Crystal; Space group; measured; Theory; Average volume per atom [Å³/atom]
Sr₆Si₂O; P2₁/c, monoclinic; -; DFT-r2SCAN; 31.5
Ca6In2ON; Fm-3m; -; DFT-r2SCAN; 23.4
PdAg4; C2/m; -; DFT-r2SCAN; 16.9
intermetallic AgAu₃InGa; P2₁/m, monoclinic; -; DFT-r2SCAN; 18.2
Zr₅SbP₂; I4/mcm, tetragonal; -; DFT-r2SCAN; 19.5
intermetallic Fe₂CoPt₉; P4/mmm, tetragonal; -; DFT-r2SCAN; 14.6
copper iron aluminum oxide (Cu₂FeAlO₄); P3̄m1, trigonal; -; r2SCAN+U; 10.6
Rb₂Pb₂AsP; P3m1, trigonal; -; r2SCAN+rVV10; 33.7
intermetallic Hf₃Ni₂Au₃; P6̄2m, hexagonal; -; DFT-r2SCAN; 17.0
Rb₂Na₂GeS₄; C2/c, monoclinic; -; r2SCAN+rVV10; 27.4
intermetallic Sc₁₁Ga₄Al₉; Cmmm, orthorhombic; -; DFT-r2SCAN; 18.9
Nb3In; P4/mmm; Nb3In (Pm-3n): volume = 18.64 Å³/atom (diffraction); DFT-r2SCAN; 18.9